{"formula": "ZrTiO4", "sg": "I41md", "xc": "rigid-ion Morse (force field)", "volume [Å³/atom]": 11.7}
{"formula": "C₁₀H₆F₆N₂O₂", "sg": "P1̄", "experimental value": "volume 10.64 Å³/atom (294 K, diffraction)", "xc": "HSE06+D3(BJ)", "volume [Å³/atom]": 10.4}
{"formula": "Nb5Te4", "sg": "I4/m", "case": "+0.5% biaxial strain in the (001) plane", "experimental value": "unstrained Nb5Te4 (I4/m): volume 21.63 Å³/atom (diffraction)", "xc": "r²SCAN", "volume [Å³/atom]": 22.3}
{"formula": "K2NaTiOF5", "sg": "I4mm", "xc": "HSE", "formation energy [eV/atom]": -3.19}
{"formula": "zirconium tritelluride (ZrTe₃)", "sg": "P4/mmm", "experimental value": "ZrTe3 (P21/m): volume 28.95 Å³/atom (293 K, diffraction)", "xc": "GGA-PBEsol", "volume [Å³/atom]": 27.8}
{"formula": "intermetallic Ti₂WCu₆", "sg": "P6/mmm", "xc": "PET-MAD-S 1.6 (machine-learned potential)", "bulk modulus [GPa]": 151}
{"formula": "CuFeO2", "sg": "C2/m", "experimental value": "ordered moment 4.17 μB (for Fe, 4 K, neutron powder diffraction)", "xc": "vdW-DF-cx", "density of states within about 0.4 eV of the Fermi level [states/eV per atom]": 0.667, "largest spin moment on one atom [μB]": 3.459}
{"formula": "MgHg2ZnTe4", "sg": "P-4m2", "xc": "HSE", "lattice constant a [Å]": 4.550, "lattice constant c [Å]": 12.86, "density [g/cm³]": 6.248, "mean distance to the nearest neighbour [Å]": 2.763, "shortest distance from Hg to its first shell of neighbours [Å]": 2.831, "longest distance from Hg to its first shell of neighbours [Å]": 2.833}
{"formula": "gallium scandium aluminum oxide Ga₂ScAlO₆", "sg": "C2/m", "case": "constrained to the Lu₂ScAlO₆ lattice", "xc": "HSE", "calculated smallest direct gap [eV]": 2.481, "hole mass (harmonic mean over directions) [m_e]": 1.093}
{"formula": "intermetallic Mg₂IrRhZn₄", "sg": "Amm2", "xc": "HSE", "formation energy [eV/atom]": -0.31}
{"formula": "Cs2CdF4", "sg": "I4/mmm", "xc": "r²SCAN", "elastic constant C44 [GPa]": 8.79, "Poisson's ratio (Hill average)": 0.330, "longitudinal speed of sound in a polycrystal [km/s]": 3.393, "transverse speed of sound in a polycrystal [km/s]": 1.709, "elastic Debye temperature [K]": 206.4}
{"formula": "barium lead oxide Ba₃Pb₅O₈", "sg": "I4mm", "xc": "rSCAN", "electron effective mass [m_e]": 0.92}